Within DFT-PBEsol, orthorhombic In4AsSb3 [Amm2, no. 38] (on the lattice of Ga4AsSb3) is found to have a frequency of the lowest Γ-point optical mode (negative values denote imaginary frequencies) of -39.30 1/cm.
Within MS2, rhombohedral KCsCl2 [R-3m, no. 166] (+1% biaxial strain in the (0001) plane, other dimensions held) is found to have a strain-induced change in total energy of 0.271 meV per atom and an average in-plane normal stress (+ tensile, − compressive) of 0.335 GPa.
tetragonal HgCd4Te5 [I-4, no. 82] (-1% biaxial strain in the (001) plane) was studied in DFT-PBEsol, where its volume per atom equals 34.0 Å3/atom.
Experimentally, unstrained MgO (Fm-3m) has a volume of 9.33 Å³/atom (diffraction). Within DFT-PBE, h-MgO [P63/mmc] (+1.5% uniaxial strain along [0001]) is found to have a volume per atom of 11.4 Å3/atom.
Within DFT-PBEsol, TiHfSi [P63/mmc] (remark: doubtful) is found to have a DOS near EF (about ±0.2 eV) of 0.358 states/eV per atom.
LaMnAg2 [P4/mmm] was studied in PET-OMat-S (machine-learned potential), where its bulk modulus B equals 59 GPa.
Measurements on ScN (Fm-3m) find a bulk modulus of 221 GPa (powder, synchrotron XRD in a diamond anvil cell to 53.9 GPa). hexagonal scandium nitride [P6_3/mmc, no. 194] (started as NiAs type) was studied in MACE-MPA-0 (machine-learned potential), where its bulk modulus B equals 184 GPa.
orthorhombic PdCoF4 [Cmmm, no. 65] (+0.5% biaxial strain in the (001) plane) was studied in CHGNet 0.3.0 (machine-learned potential), where its volume per atom equals 13.3 Å3/atom.